First-principles data

When MgAlInS4 (space group No. 74) is calculated with GGA-PBE, the low-frequency dielectric constant is 12.0.
When the (001) surface plane of KVSe2 (space group No. 15) (t_film = 5.2 Å) is calculated with GGA-PBEsol, the electron affinity χ is 3.73 eV.
We ran GGA-PBE on ZrWSi (space group P-62m) (remark: doubtful) and found that its mean density of states in a window of roughly ±0.4 eV centred on EF is 0.827 states/eV per atom.
When an In-on-Zn substitution in CdHgZnS3 (space group No. 156) (biaxially strained by +2% in the ordered crystal's own (0001) plane, 1 out of 4) is calculated with r²SCAN (remark: doubtful: it includes the strain energy of another functional's geometry), the substitution energy is 0.73 eV.
We ran optB88-vdW on the (11-20) surface plane of ordered SnS0.5Te0.5 (space group No. 166) (t_film = 6.4 Å) and found that its work function Φ is 4.41 eV.
We ran PET-OMAD-S (machine-learned potential) on the (010) surface of Ta2O5 (space group Cmmm) (6.6 Å film) and found that its specific surface energy is 0.78 J/m^2.
When hexagonal perovskite CsMgCl3 is calculated with HSE, the calculated largest energy gap near the Fermi level is 6.607 eV and the calculated energy gap between occupied and unoccupied states is 6.607 eV. In experiments on it, the band gap is 8.5 eV.
We ran rVV10 on a neutral vacancy on the S sublattice (5-fold site) in PbSnS2 (space group No. 38) (supercell size: 24 atoms, reference: pure elements) and found that its E_form is 2.23 eV.
When the (100) surface of SnGe (space group Pmma) (4.3 Å film, hydrogen-capped) is calculated with DFT-LDA, the IP is 4.99 eV.
When a neutral Te-on-Ge antisite in a sheet of GeSb2Te4 (28 atoms/cell) is calculated with r²SCAN, the calculated largest energy gap near the Fermi level is 0.446 eV and the calculated energy gap between occupied and unoccupied states is 0.446 eV.
We ran TPSS on an O-on-C substitution (site 2 of 6) in SiC (space group No. 6) (site fraction 1/12) and found that its mean density of states in a window of roughly ±0.4 eV centred on EF is 0.095 states/eV per atom.
When the (110) surface plane of NbW2CrP2 (space group No. 99) (t_film = 9.0 Å) is calculated with GGA-PBE (remark: doubtful), the mean density of states in a window of roughly ±0.2 eV centred on EF is 0.668 states/eV per atom.
When ordered Al0.25In0.75N (space group No. 221) is calculated with PBEsol+D3 (remark: doubtful: it includes the strain energy of another functional's geometry), the ΔH_mix relative to AlN (Fm-3m) and InN (Fm-3m) is 174.1 meV/atom.
We ran GGA-PBE on the (110) surface plane of MgO (space group No. 225) (t_film = 7.4 Å) and found that its calculated VBM–CBM gap is 1.96 eV. Measurements on bulk MgO (magnesia, Fm-3m) find a band gap of 7.8 eV.
We ran PBE+U on Ag substituting for Zn (4-fold site) in Zn2Mn3O8 (space group P63mc) (1 in 4) and found that its net spin magnetic moment per cell is 17 μ_B and its largest on-site spin moment is 3.149 μ_B.
We ran PET-OMAD-S (machine-learned potential) on a Se-on-S substitution (next to 1 Nb and 2 Ta) in a sheet of ordered Ta0.75Nb0.25S2 (site fraction 1/24) and found that its substitution energy is 0.40 eV.